SevenNet-0 (machine-learned potential) predicts that α-CsPbI3 in Pm-3m has a volume of 52.4 A^3/atom. Experiment gives CsPbI3 (Pnma) a volume of 47.46 Å³/atom (295 K, diffraction).
DFT (PBEsol) gives AlBPN in Pmc21, #26 a volume of 11.5 A^3/atom.
SevenNet-l3i5 (machine-learned potential) predicts that Cu2Ni in Fm-3m, #225 has a volume of 13.7 A^3/atom.
SevenNet-0 (machine-learned potential) gives Zn4MgS5 in R3m, #160 a volume of 20.8 A^3/atom.
r2SCAN+D3(BJ) gives WMo2Se3Te3 in Cm, #8 a volume of 22.8 A^3/atom.
DFT (PBE) gives TiHf3Si2Ge2 in Fmmm, #69 a volume of 17.8 A^3/atom.
PET-OMat-S (machine-learned potential) predicts that CdAgCu in Cmcm, #63 has a volume of 17.4 A^3/atom.
DFT (PBEsol) predicts that cubic perovskite CdKF3 has a volume of 16.8 A^3/atom. Measurements on CdKF3 (Pnma) find a volume of 16.13 Å³/atom (diffraction).